PBE predicts that ZnGeO2 in No. 129 has an average volume per atom of 15.4 A^3/atom.
EAM (force field) gives TiWMoAl in No. 216 a polycrystalline shear modulus in the Voigt-Reuss-Hill approximation of 55.73 GPa, an aggregate Young's modulus Y (VRH) of 149.9 GPa, a second-order elastic constant C11 of 207.5 GPa, a second-order elastic constant C12 of 137.2 GPa, a second-order elastic constant C44 of 75.94 GPa and a Poisson's ratio (Voigt–Reuss–Hill average) of 0.344.
When SiO2 (amorphous) is measured, the electron mass is 0.5 m_e (film, tunnelling effective mass, thermally grown thin oxide, Fowler-Nordheim tunnelling). LDA gives silica in No. 1 (-1% biaxial strain parallel to (001)) an electron band mass of 3.76 m_0.
PBEsol predicts that VTaC2 in No. 174 (-2.4% biaxial strain parallel to (11-20)) (remark: doubtful: the average over energy may be far from the value at the Fermi level itself, and can even change the other way) has a near-Fermi-level density of states (DOS, window half-width ≈ 0.4 eV) of 0.570 states/eV per atom.
PBE predicts that LiNb2O5 in Cmmm (+1.5% uniaxial strain along [010]) has a near-Fermi-level density of states (DOS, window half-width ≈ 0.2 eV) of 0.223 states/eV per atom.
r2SCAN predicts that Ni5FeSn2 in No. 38 (at 15 GPa) has a near-Fermi-level density of states (DOS, window half-width ≈ 0.2 eV) of 0.614 states/eV per atom, a near-E_F spin polarization of -21.48 % and a max. atomic spin moment m_s of 2.742 Bohr magnetons.
PBEsol predicts that RbAgI2 in No. 164 (at 3 GPa) has an average volume per atom of 32.1 A^3/atom.
PBE+D3(BJ) gives CdHgBr2I2 in Pmm2 an average high-frequency dielectric constant of 4.911 and a n_∞ (orientational average) of 2.216.
PBEsol gives BiGaAsSb in No. 160 (remark: doubtful) an average Fermi velocity of 11.21 10⁵ m/s.
LDA gives KLi2BN2 in I4/mmm (+0.5% biaxial strain in the (110) plane) an elastic strain energy of 0.189 meV per atom and a mean in-plane stress (negative in compression) of 0.807 GPa.
MACE-MPA-0+D3(BJ) (machine-learned potential) gives MgCdZnO3 in No. 156 (remark: without LO-TO splitting) a highest-frequency Γ mode without LO–TO splitting of 587 cm-1.
PBE gives ordered Sn0.5Ge0.5O2 in No. 65 (-1.5% biaxial strain parallel to (010)) a wavenumber of the lowest-lying optical phonon at the Brillouin zone centre (negative if imaginary) of 95.43 cm-1.
PBE predicts that Na5Cl3I2 in C2/m (+0.5% biaxial strain in the (001) plane) has an electron band mass of 0.35 m_0.
GW (G₀W₀@PBE) predicts that In2AlBZrO6 in No. 160 has a calculated band-gap energy of 3.50 eV.
r²SCAN+rVV10 gives Sn2GeSiN4 in No. 26 an electron band mass of 0.28 m_0.
GFN1-xTB (tight binding) gives ZnCdGa4O8 in F-43m (at 5 GPa) an average volume per atom of 11.3 A^3/atom.
PET-OMAD-S (machine-learned potential) predicts that Sc4Te2Se in No. 166 has an average volume per atom of 23.4 A^3/atom.
PBEsol predicts that K5AuO2I2 in No. 55 has a distance from oxygen to the furthest atom in its first coordination sphere of 2.019 angstrom.
PBE predicts that In3AlP3As in No. 38 (in the unit cell of In3AlP3Sb) has a near-Fermi-level density of states (DOS, window half-width ≈ 0.2 eV) of 0.525 states/eV per atom.
SevenNet-l3i5 (machine-learned potential) predicts that ZnLa2TiO6 in No. 148 has an enthalpy of formation of -2.97 eV atom⁻¹.
PBE gives ZrHfNbN3 in No. 44 an enthalpy of formation of -1.59 eV atom⁻¹.
PBE predicts that AlInGa6Sb8 in No. 216 (remark: doubtful: it includes the strain energy of another functional's geometry) has an enthalpy of formation of -0.15 eV atom⁻¹.
GFN1-xTB (tight binding) gives ordered Si0.5Ge0.375Sn0.125 in No. 6 (-1% biaxial strain parallel to (001)) an elastic strain energy of 2.113 meV per atom and a mean in-plane stress (negative in compression) of -1.420 GPa.
In experiments on KTaO3 (perovskite, Pm-3m), the formation enthalpy is -1408 kJ/mol (powder, calorimetry). r²SCAN+rVV10 predicts that KTO in No. 63 has an enthalpy of formation of -2.66 eV atom⁻¹.
In experiments on CdTe (F-43m), the volume is 34.01 Å³/atom (diffraction). PBE gives sphalerite-type cadmium telluride an average volume per atom of 36.3 A^3/atom.
PET-OMAD-S (machine-learned potential) predicts that B5P3N2 in No. 160 has a second-order elastic constant C44 of 159.9 GPa, a Poisson's ratio (Voigt–Reuss–Hill average) of 0.200, a hardness (Vickers, empirical estimate) of 22.90 GPa, a longitudinal sound speed in the polycrystalline material of 11.37 km/s, a speed of sound (shear waves, polycrystal) of 6.965 km/s and a Θ_D (elastic) of 1089 K.
MACE-MPA-0 (machine-learned potential) predicts that HfZr2SiO8 in P-4m2 has an enthalpy of formation of -3.08 eV atom⁻¹.
PET-OMat-S (machine-learned potential) gives Ga2Al4NAs5 in No. 156 a wavenumber of the lowest-lying optical phonon at the Brillouin zone centre (negative if imaginary) of 32.04 cm-1.
rev-vdW-DF2 gives Cu3Fe3SSe5 in No. 156 ((0001)-plane biaxial strain: +3%, cell clamped out of plane) a near-Fermi-level density of states (DOS, window half-width ≈ 0.4 eV) of 0.768 states/eV per atom, a near-E_F spin polarization of -23.59 %, a max. atomic spin moment m_s of 3.189 Bohr magnetons, an elastic strain energy of 16.03 meV per atom and a mean in-plane stress (negative in compression) of 4.320 GPa.
PBE predicts that tantala in No. 59 has a hole conductivity effective mass (directional harmonic mean) of 2.286 m_0.
MACE-MPA-0+D3(BJ) (machine-learned potential) gives InGa3Se2S2 in No. 156 (remark: without LO-TO splitting) a highest-frequency Γ mode without LO–TO splitting of 311 cm-1.
LDA gives B5P3As2 in No. 160 (remark: without LO-TO splitting) a highest-frequency Γ mode without LO–TO splitting of 811 cm-1.